Simulation summary

AlGaP2 (space group P3m1), at 6 GPa by GFN1-xTB (tight binding) => cell volume per atom 20.4 Å³ per atom
orthorhombic RbTiOSe (space group Pmm2) by DFT-PBEsol => calculated E_gap 0.00 eV
hexagonal Ru5Ni (space group P-6m2), on the lattice of Ru5Pt by DFT-r2SCAN => density of states N(E) averaged over approximately EF ± 0.2 eV 0.997 states/eV per atom
Hf4Al2CN (space group P-3m1) by DFT (LDA) => cell volume per atom 15.5 Å³ per atom
tetragonal CaWO4 (space group I41/a), -2% biaxial strain in the (001) plane by DFT-PBE => cell volume per atom 13.1 Å³ per atom; vs lab value: unstrained CaWO4 (I41/a): volume = 13.03 Å³/atom (diffraction)
NiVAs2 (space group Pmn21), -0.8% uniaxial strain along [100] by DFT-PBEsol => cell volume per atom 14.3 Å³ per atom
rhombohedral KO3I (space group R3m) by DFT-PBEsol => electron effective mass m* 0.46 m0
trigonal ordered Ga0.5Al0.5N (space group P3m1) by DFT (LDA) => bulk modulus B 202 GPa